Calculated properties

Experiment gives RbAu (Pm-3m) a volume of 34.41 Å³/atom (293 K, diffraction). RbAu (Pm-3m) was studied in CHGNet 0.3.0 (machine-learned potential), where its mean atomic volume equals 37.2 Å³/atom.
SnSiO4 (No. 22) (-3% biaxial strain in the (001) plane) was studied in GGA-PBE, where its mean atomic volume equals 17.4 Å³/atom.